Simulation summary

1. CoNi2Cu3Sn2 (No. 6), +3% [100] uniaxial strain: MACE-MPA-0 (machine-learned potential) E_strained − E_unstrained 4.796 meV atom⁻¹, σ (uniaxial, tension positive) 3.644 GPa
2. cubic GeTe (No. 225): GW (G₀W₀@LDA) theoretical energy gap 0.40 eV [lab value: GeTe (amorphous): optical gap 0.7 eV (298 K, Tauc gap)]
3. Nb2CuAl (No. 47), +2% biaxial strain in (001), no Poisson relaxation: WC density of states N(E) averaged over approximately EF ± 0.2 eV 0.688 states/eV per atom, mean carrier speed at the Fermi energy 3.680 10⁵ m/s, E_strained − E_unstrained 13.53 meV atom⁻¹, mean in-plane stress (negative in compression) 6.640 GPa
4. Ga3NAs2 (No. 156): AM05 density of states N(E) averaged over approximately EF ± 0.2 eV 0.098 states/eV per atom
5. LiSnO3 (No. 99): LDA density of states N(E) averaged over approximately EF ± 0.2 eV 0.692 states/eV per atom
6. In2AlGaAs4 (No. 156), under 1.5 GPa: MACE-MPA-0 (machine-learned potential) mean atomic volume 26.0 Å³/atom
7. Cd3ZnSe2Te2 (No. 156), -4.5% [0001] uniaxial strain: SevenNet-0 (machine-learned potential) E_strained − E_unstrained 8.407 meV atom⁻¹, σ (uniaxial, tension positive) -1.755 GPa
8. NaBiO2 (No. 99), under 5 GPa: HSE06@PBE theoretical lowest direct band-gap energy E_dir 1.838 eV
9. NaNbO3 (No. 160): PBE+rVV10L theoretical lowest direct band-gap energy E_dir 3.400 eV [lab value: NaNbO3 (Pbcm): smallest direct gap 4.45 eV (295 K, spectroscopic ellipsometry)]
10. Ge3Sn (No. 115), -2.4% [110] uniaxial strain: TPSS theoretical energy gap 0.00 eV
11. SnGeO4 (No. 31), +1% [100] uniaxial strain: PET-OMAD-S (machine-learned potential) mean atomic volume 10.8 Å³/atom
12. Pb2SeTe (No. 123), -0.75% [110] uniaxial strain: GFN1-xTB (tight binding) mean atomic volume 28.1 Å³/atom
13. MgSc2C2 (No. 187), under biaxial strain of +1% in the (0001) plane: revTPSS mean atomic volume 16.0 Å³/atom
14. SiGe (P63/mmc): PBEsol density of states N(E) averaged over approximately EF ± 0.2 eV 0.364 states/eV per atom, mean carrier speed at the Fermi energy 11.19 10⁵ m/s, Hill shear modulus 27.72 GPa, Hill-averaged Young's modulus 74.75 GPa, total energy with respect to the P3m1 structure 242.9 meV atom⁻¹
15. CuPt-ordered Ga2PAs (No. 160), under biaxial strain of +2% in the (0001) plane: AM05 mean atomic volume 22.5 Å³/atom
16. La2ZrN2S2 (No. 187): PET-MAD-S 1.6 (machine-learned potential) elastic modulus C11 184.1 GPa, elastic modulus C12 100.8 GPa, elastic modulus C13 29.51 GPa, elastic modulus C33 297.5 GPa, elastic modulus C44 -47.31 GPa
17. BaScIr6Si4 (No. 191): r2SCAN theoretical energy gap 0.00 eV
18. InGa2AlSb2As2 (No. 8), under 1 GPa: PBE mean atomic volume 27.7 Å³/atom
19. Ga4Te2SeS (No. 156): SevenNet-0+D3(BJ) (machine-learned potential) formation energy -0.44 eV/atom
20. RuAl2 (I4/mmm): PBE mean atomic volume 14.1 Å³/atom
21. CdVO3 (No. 63): vdW-DF (remark: doubtful: the gap is so narrow that the bands may be inverted) directionally averaged hole effective mass (harmonic mean) 7.779 m_0
22. Ta3V (Cmmm): PET-MAD-S 1.6 (machine-learned potential) formation energy 0.02 eV/atom
23. 1T-SnSe2, under biaxial strain of -1% in the (0001) plane: PBEsol+D3(BJ) E_strained − E_unstrained 1.777 meV atom⁻¹, mean in-plane stress (negative in compression) -1.201 GPa
24. TaSiC2 (No. 115): PBE (remark: without LO-TO splitting) highest Γ-point phonon frequency 710 1/cm
25. WCr3O12 (No. 6): rev-vdW-DF2 formation energy -1.79 eV/atom
26. La2TiScO6 (No. 123): SevenNet-0 (machine-learned potential) formation energy -3.30 eV/atom
27. TiV3O8 (No. 10): PBEsol density of states N(E) averaged over approximately EF ± 0.4 eV 0.476 states/eV per atom, near-EF spin polarization 76.24 %, max. atomic spin moment ms 1.133 μ_B
28. Zr3Nb2C5 (No. 139): PET-MAD-S 1.6 (machine-learned potential) mean atomic volume 12.3 Å³/atom
29. GeSiO4 (C2): CHGNet 0.3.0 (machine-learned potential) mean atomic volume 16.9 Å³/atom
30. SnMgTe2 (P-6m2): rev-vdW-DF2 (remark: doubtful: it includes the strain energy of another functional's geometry) formation energy -0.33 eV/atom
31. Pb2SSe, 2D sheet: r²SCAN+rVV10 (remark: doubtful) ionization potential 4.51 eV
32. Al2AsSb (No. 21): HSE06@PBE theoretical energy gap 1.72 eV